| compound | symmetry | system | functional | result | measured |
|---|---|---|---|---|---|
| Co₂NiS₄ | I4₁/amd, no. 141 | Pb incorporated on the Co sublattice, 1-in-8 replacement | PBE | lattice constant a 6.753 Å; lattice constant c 9.500 Å; mean distance from the doped site to its 6 nearest neighbours 2.619 Å; change in volume per atom 6.200 % | - |
| orthorhombic FeB₄ | - | - | PBEsol | lattice constant a 4.464 Å; lattice constant b 5.261 Å; lattice constant c 2.991 Å; density 4.684 g/cm³; mean distance to the nearest neighbour 1.757 Å; mean distance from Fe to its 12 nearest neighbours 2.126 Å | a = 4.579, b = 5.298, c = 2.999 Å (orthorhombic Pnnm, single crystal X-ray diffraction, on the paper's own axes) |
| AlCuRuNb | Pmmm, no. 47 | - | r2SCAN | lattice constant a 3.097 Å; lattice constant b 4.249 Å; lattice constant c 4.402 Å | - |
| In₆PSb₅ | Pm, no. 6 | Si incorporated on the Sb sublattice (site 4 of 5), 1-in-10 replacement | PBEsol | lattice constant a 7.751 Å; lattice constant b 4.495 Å; lattice constant c 11.11 Å; mean distance from the doped site to its 4 nearest neighbours 2.606 Å; change in volume per atom -2.211 % | - |
| NbTi₅ | P6/mmm, no. 191 | Sc incorporated on the Ti sublattice (14-fold site), 1-in-30 replacement | r2SCAN | lattice constant a 4.622 Å; lattice constant c 5.653 Å; mean distance from the doped site to its 14 nearest neighbours 3.037 Å; change in volume per atom 0.939 % | - |
| InSc₂N₃ | Immm, no. 71 | - | r2SCAN | lattice constant a 3.230 Å; lattice constant b 4.558 Å; lattice constant c 9.621 Å; density 5.785 g/cm³; mean distance to the nearest neighbour 2.238 Å; mean distance from In to its 6 nearest neighbours 2.315 Å | - |
| AlBP₂ | R3m, no. 160 | Hg incorporated on the B sublattice, 1-in-7 replacement | PBEsol | lattice constant a 3.552 Å; lattice constant c 18.09 Å; mean distance from the doped site to its 4 nearest neighbours 2.500 Å; change in volume per atom 3.801 % | - |
| InAgTe₂ | R3m, no. 160 | - | PBE | lattice constant a 4.662 Å; lattice constant c 22.46 Å; density 5.631 g/cm³; mean distance to the nearest neighbour 2.800 Å; shortest distance between two atoms 2.749 Å | InAgTe2 (chalcopyrite, I-42d): density = 6.12 g/cm³ (X-ray) |
| ordered BaZr₀.₅Ti₀.₅O₃ | Fm3̄m, no. 225 | La incorporated on the Ba sublattice, 1-in-8 replacement | PBEsol | lattice constant a 8.130 Å; mean distance from the doped site to its 12 nearest neighbours 2.788 Å; change in volume per atom -0.593 % | - |
| ZrSe3 | P21/m | La substituting for Zr, 12.5% La | r²SCAN+D3(BJ) | lattice constant a 5.443 Å; lattice constant b 3.816 Å; lattice constant c 9.599 Å; mean distance from the doped site to its 8 nearest neighbours 3.019 Å; change in volume per atom 3.170 % | - |
| Se | P3₁21, no. 152 | substitutional Cl, doped at 1 in 27, biaxially strained by -0.8% in the (0001) plane | PBE | lattice constant a 4.029 Å; lattice constant c 5.362 Å; mean distance from the doped site to its 2 nearest neighbours 2.637 Å; change in volume per atom 1.540 % | - |
| Pt | - | substitutional Cu, 1-in-27 replacement | PBE | lattice constant a 3.954 Å; mean distance from the doped site to its 12 nearest neighbours 2.763 Å; change in volume per atom -0.744 % | - |
| VTi₃O₈ | Pm, no. 6 | N incorporated on the O sublattice (site 3 of 8), 1-in-16 replacement | PBE | lattice constant a 5.866 Å; lattice constant b 3.703 Å; lattice constant c 9.180 Å; mean distance from the doped site to its 2 nearest neighbours 1.798 Å; change in volume per atom -0.855 % | - |
| WSiC₂ | P6₃mc, no. 186 | N incorporated on the C sublattice (4-fold site), 1-in-16 replacement | PBE | lattice constant a 3.097 Å; lattice constant c 11.28 Å; mean distance from the doped site to its 4 nearest neighbours 2.006 Å; change in volume per atom -0.594 % | - |
| HfWS₂Te₂ | P6̄m2, no. 187 | As incorporated on the Te sublattice, 1-in-8 replacement | PBE+D3(BJ) | lattice constant a 3.489 Å; lattice constant c 12.62 Å; mean distance from the doped site to its 3 nearest neighbours 2.536 Å; change in volume per atom -1.672 % | - |
| ordered Si₀.₅Sn₀.₅ | R3m, no. 160 | P incorporated on the Si sublattice (next to 4 Sn), 25% P substitution | PBE | lattice constant a 4.048 Å; lattice constant c 50.25 Å; mean distance from the doped site to its 4 nearest neighbours 2.632 Å; change in volume per atom 6.579 % | - |
| ordered Ga₀.₄Sc₀.₆N | C2/m, no. 12 | - | PBEsol | lattice constant a 9.690 Å; lattice constant b 4.438 Å; lattice constant c 6.796 Å; density 5.402 g/cm³; mean distance to the nearest neighbour 2.114 Å; mean distance from Ga to its 6 nearest neighbours 2.175 Å | - |
| InAl₅As₆ | Cm, no. 8 | - | PBEsol | lattice constant a 7.036 Å; lattice constant b 12.19 Å; lattice constant c 7.037 Å; density 4.081 g/cm³; mean distance to the nearest neighbour 2.468 Å; β of the conventional cell 109.5 ° | - |
| GeSi₅ | Cm, no. 8 | Sb incorporated on the Ge sublattice (site 1 of 2), 16.7% Sb substitution | r2SCAN | lattice constant a 10.79 Å; lattice constant b 3.914 Å; lattice constant c 12.66 Å; mean distance from the doped site to its 4 nearest neighbours 2.581 Å; change in volume per atom 1.163 % | - |
| ordered InSe₀.₅S₀.₅ | Cm, no. 8 | - | PBE+D3(BJ) | lattice constant a 16.54 Å; lattice constant b 3.961 Å; lattice constant c 12.32 Å | - |
| SnS | - | sheet | PBE | lattice constant a 4.090 Å; lattice constant b 4.275 Å; mean distance to the nearest neighbour 2.588 Å; height between the outermost atoms 2.852 Å; mean distance from Sn to its 3 nearest neighbours 2.700 Å | - |
| TaTiGe₂Si₂ | F222, no. 22 | - | LDA | lattice constant a 4.827 Å; lattice constant b 8.334 Å; lattice constant c 8.670 Å; density 8.195 g/cm³; mean distance to the nearest neighbour 2.564 Å; shortest distance between two atoms 2.552 Å | - |
| Sc₃PO₇ | R3m, no. 160 | F incorporated on the O sublattice (4-fold site), 3.57% F substitution | PBEsol | lattice constant a 8.319 Å; lattice constant c 7.233 Å; mean distance from the doped site to its nearest neighbour 1.695 Å; change in volume per atom 1.159 % | - |
| ordered Mg₂Cd₀.₅Zn₀.₅As₂ | P1, no. 1 | - | PBEsol | lattice constant a 4.196 Å; lattice constant b 6.728 Å; lattice constant c 7.294 Å | - |
| GeSb₂Te₄ | R3m, no. 160 | - | r²SCAN+rVV10 | lattice constant a 4.248 Å; lattice constant c 41.99 Å | - |
| ordered Sn₀.₅Ge₀.₅ | R3̄m, no. 166 | Ga incorporated on the Sn sublattice, 1-in-14 replacement | PBE | lattice constant a 4.349 Å; lattice constant c 21.81 Å; mean distance from the doped site to its 4 nearest neighbours 2.596 Å; change in volume per atom -2.013 % | - |
| 1T-PtSe2 | P-3m1 | under +1.5% of biaxial strain in the (0001) plane | PBE+D3(BJ) | lattice constant a 3.828 Å; lattice constant c 4.722 Å | unstrained PtSe2 (Cd(OH)2 type, P-3m1): a = 3.728, c = 5.081 Å (293 K, X-ray powder diffraction) |
| VNbTa₂O₁₀ | Pm, no. 6 | N incorporated on the O sublattice (site 2 of 10), 5% N substitution | r2SCAN | lattice constant a 3.910 Å; lattice constant b 3.804 Å; lattice constant c 12.72 Å; mean distance from the doped site to its 2 nearest neighbours 2.019 Å; change in volume per atom 0.506 % | - |
| Mg6Cu16Si7-type Ni₁₆Mn₆Ge₇ | - | - | PBEsol | lattice constant a 11.18 Å | a = 11.41 Å (Mg6Cu16Si7 type, x-ray diffraction) |
| ordered Sc₀.₆In₀.₂Al₀.₂N | Cm, no. 8 | Ga incorporated on the Sc sublattice (site 1 of 3), 1-in-9 replacement | r2SCAN | lattice constant a 9.881 Å; lattice constant b 4.473 Å; lattice constant c 7.009 Å; mean distance from the doped site to its 6 nearest neighbours 2.211 Å; change in volume per atom -1.014 % | - |
| ordered In₀.₅Al₀.₅As₀.₅Sb₀.₅ | R3m, no. 160 | - | PBE | lattice constant a 4.395 Å; lattice constant c 21.41 Å | - |
| CoFeB | Fmmm, no. 69 | C incorporated on the B sublattice, 8.33% C substitution | PBE | lattice constant a 4.205 Å; lattice constant b 7.015 Å; lattice constant c 7.182 Å; mean distance from the doped site to its 10 nearest neighbours 2.138 Å; change in volume per atom -0.086 % | - |